Simulation summary

Within r2SCAN meta-GGA, La2AsBi (R-3m) is found to have a density of states within about 0.2 eV of the Fermi energy of 0.090 states/eV per atom. the (010) uranium monosilicide surface (Pnma) (7.0 Å film) was studied in DFT-LDA, where its density of states within about 0.2 eV of the Fermi energy equals 2.410 states/eV per atom, its near-E_F spin polarization equals 10.45 % and its maximum spin magnetic moment on a single atom equals 0.458 μB. Sr2Mn3As2O2 (I4/mmm) was studied in r2SCAN meta-GGA, where its density of states within about 0.2 eV of the Fermi energy equals 0.363 states/eV per atom, its near-E_F spin polarization equals -20.31 % and its maximum spin magnetic moment on a single atom equals 4.266 μB. Experimentally, it has an ordered moment of 3.4 μB (for Mn, 4 K, neutron powder diffraction). the (10-11) Ag7Cu2 surface (P-3m1) (9.7 Å film) was studied in GGA-PBEsol, where its density of states within about 0.2 eV of the Fermi energy equals 0.269 states/eV per atom. the (010) HfRh6Al5 surface (Cmmm) (18.9 Å film) was studied in GGA-PBEsol, where its density of states within about 0.2 eV of the Fermi energy equals 0.437 states/eV per atom. In2Ga2S3Se3 (C2) was studied in GGA-PBEsol, where its density of states within about 0.2 eV of the Fermi energy equals 0.112 states/eV per atom, its polycrystalline shear modulus in the Voigt-Reuss-Hill approximation equals 20.53 GPa, its VRH-averaged elastic modulus E equals 56.41 GPa, its polycrystalline Poisson's ratio ν (Hill average) equals 0.374, its speed of sound (longitudinal, polycrystalline) equals 4.348 km/s and its transverse acoustic velocity v_T in polycrystalline form equals 1.951 km/s. the (010) URuB4 surface (Cmmm) (9.3 Å film) was studied in r2SCAN+rVV10, where its density of states within about 0.2 eV of the Fermi energy equals 0.927 states/eV per atom. The (0001) surface of Rh2Cu2Zn3 (R-3m) (6.0 Å film) was studied in MS-PBEl, where its density of states within about 0.2 eV of the Fermi energy equals 0.735 states/eV per atom.